ZrAu4 (I4/m) by HSEsol+SOC => DOS within ~0.2 eV of E_F 0.256 states/eV per atom
tetragonal germanium ditelluride (#92) by MACE-MPA-0 (machine-learned potential) (remark: doubtful: it relaxed to a cell whose proportions differ from the given one's by over 8%) => heat of formation 0.02 eV/atom
fluorite-type silicon dioxide by SevenNet-l3i5+D3(BJ) (machine-learned potential) => volume per atom 7.9 Å3/atom [lab value: SiO2 (P3121): volume 12.56 Å³/atom (diffraction)]
monoclinic Hg8S6TeSe (#6) by Stillinger-Weber (force field) (remark: without LO-TO splitting) => top zone-centre optical mode 343 cm-1